Calculated properties

Ba2CuMn2As4 (Ibam, No. 72) was studied in PBE, where its volume equals 23.5 Å³/atom.

In experiments on unstrained KMnF3 (Pm-3m), the volume is 14.65 Å³/atom (293 K, diffraction). Within PBEsol, cubic perovskite KMnF3 (Pm-3m, No. 221) (+1% (001) biaxial strain) is found to have a volume of 14.8 Å³/atom.

CsCrP2Se7 (C2, No. 5) (uniaxial strain ε = +0.5% along [100]) was studied in PBE, where its volume equals 31.9 Å³/atom.

Within PBE, NbAl5 (P-3m1, No. 164) is found to have a volume of 17.0 Å³/atom.